1. Hf$_2$NbTe$_3$SSe$_2$ in Cm, #8: r2SCAN+D3(BJ) bulk elastic modulus 31 GPa
2. HfPo in Fm-3m: PET-MAD-S 1.6 (machine-learned potential) volume per atom 27 Å³/atom; vs observed: HfPo (P63/mmc): volume 23.95 Å³/atom (diffraction)
3. C$_6$H$_4$F$_4$Br$_2$N$_2$ in P-1, #2: r2SCAN+D3(BJ) volume per atom 13 Å³/atom
4. IrCaNaH$_6$ in P4/nmm, #129: DFT-HSE06 volume per atom 11 Å³/atom
5. GaAgS$_2$ in R-3m, #166: PET-OMat-S (machine-learned potential) G$_H$ 19.36 GPa, Hill-averaged Young's modulus 52.63 GPa, elastic stiffness c11 89.32 GPa, elastic stiffness c12 31.40 GPa, elastic stiffness c13 34.62 GPa, elastic stiffness c33 228.1 GPa; vs observed: GaAgS2 (I-42d): shear modulus 19 GPa, Young's modulus 52 GPa
6. Mn$_2$LuBaO$_6$ in P4/mmm, #123: OFR2 net spin moment 0.7 μB/atom
7. TlCaF3 in Pm-3m: DFT-PBEsol calculated E$_g$^dir 4.327 eV
8. Al$_4$Ir$_2$Fe in I4/mmm, #139, in the FeCo$_2$Al$_4$ lattice: DFT-PBEsol elastic stiffness c33 502.1 GPa, elastic stiffness c44 168.7 GPa, largest atomic spin magnetic moment 0.000 μB, ν$_{VRH}$ 0.286, aggregate compressional wave velocity V$_P$ 7.000 km s⁻¹, shear sound speed (polycrystalline) 3.833 km s⁻¹
9. Re$_4$W$_2$Nb in I4mm, #107: r2SCAN+rVV10 (remark: doubtful: it includes the strain energy of another functional's geometry) E$_{form}$ 0.1 eV per atom
10. WPtTe$_4$ in R-3m, #166: rev-vdW-DF2 E$_{form}$ 0.0 eV per atom
11. InCrO2 in C2/m: MS-B86bl calculated E$_g$ 0.0 eV
12. NdAgIn₃ in I4mm: DFT-PBEsol E$_{form}$ -0.3 eV per atom
13. WTi$_3$HfC$_5$ in R3m, #160: DFT-PBEsol density of electronic states g(E) within roughly 0.2 eV on either side of the Fermi level 0.255 states/eV per atom
14. Al$_2$GaCo$_3$ in P4/mmm, #123: SCAN calculated E$_g$ 0.0 eV
15. Co$_2$Gd$_2$Mg$_3$ in C2/m, #12: DFT-PBEsol E$_{form}$ -0.1 eV per atom
16. ordered Ba$_{0.8}$Ca$_{0.2}$Te in R-3m, #166: DFT-HSE06 calculated E$_g$^dir 2.805 eV
17. Al$_4$InN$_2$As$_3$ in I-4m2, #119: DFT-PBEsol density of electronic states g(E) within roughly 0.2 eV on either side of the Fermi level 0.130 states/eV per atom, G$_H$ 33.96 GPa, Hill-averaged Young's modulus 91.07 GPa, elastic stiffness c11 140.8 GPa, elastic stiffness c12 84.90 GPa, elastic stiffness c13 80.72 GPa
18. LiSr2AuO4 in P4/mmm, -1% biaxial strain in the (001) plane: TASK conduction-band effective mass 1.50 m0
19. In$_3$Pt$_2$ in P-3m1, #164, under uniaxial strain of -3% in the [0001] direction: vdW-DF3-opt2 density of electronic states g(E) within roughly 0.2 eV on either side of the Fermi level 0.255 states/eV per atom
20. RhN$_2$ in Pnnm, #58, under uniaxial strain of -0.8% in the [010] direction: DFT-r2SCAN volume per atom 9 Å³/atom
21. SnBa$_2$I$_6$ in R-3m, #166, in the Sr$_2$SnI$_6$ lattice: DFT (LDA) (remark: doubtful) m$_h$* (harmonic average over directions) 1.742 m0
22. K2Li2TiSe4 in C222: SevenNet-l3i5+D3(BJ) (machine-learned potential) E$_{form}$ -1.3 eV per atom
23. Ruddlesden–Popper Hf$_2$Ba$_3$S$_7$ in I4/mmm, #139, [110], [001] shear strain component = +2.4%: DFT-r2SCAN conduction-band effective mass 0.28 m0
24. AlPd$_2$Pt in P4/mmm, #123: PET-OMat-S (machine-learned potential) G$_H$ 54.92 GPa, Hill-averaged Young's modulus 149.8 GPa, elastic stiffness c11 215.1 GPa, elastic stiffness c12 172.2 GPa, elastic stiffness c13 157.6 GPa, elastic stiffness c33 239.4 GPa
25. BaYFeNiO5 in P4mm: N12-SX (remark: doubtful) net spin moment 0.3 μB/atom
26. MoPbF$_6$ in Fm-3m, #225: DFT-r2SCAN volume per atom 21 Å³/atom
27. ordered GeS$_{0.5}$Se$_{0.5}$ in P4/mmm, #123: AM05 E$_{form}$ -0.2 eV per atom
28. In$_2$Pd$_2$AgAu in P3m1, #156, ε$_{biax}$ = +1% in the (0001) plane: DFT-r2SCAN ε$_⊥$ (normal to the (0001) plane) -0.743 %
29. AlCuNiMo in P4mm, #99, under biaxial strain of +2% in the (100) plane, other dimensions fixed: PET-OMat-S (machine-learned potential) E$_{strain}$ 11.37 meV atom⁻¹, mean in-plane stress σ$_∥$ (positive = tensile) 6.688 GPa
30. Sc$_2$YLa$_3$O$_6$ in C2/m, #12: optPBE-vdW density of electronic states g(E) within roughly 0.4 eV on either side of the Fermi level 0.357 states/eV per atom
31. TiPdGe in P-62m, +1.6% uniaxial strain along [0001]: HSE12s density of electronic states g(E) within roughly 0.2 eV on either side of the Fermi level 0.253 states/eV per atom, E$_{strain}$ 1.585 meV atom⁻¹, uniaxial normal stress (compression negative) 1.984 GPa
32. HfTe$_5$ in Cmcm, #63, in the CrTe$_5$ lattice: DFT-PBEsol density of electronic states g(E) within roughly 0.4 eV on either side of the Fermi level 0.188 states/eV per atom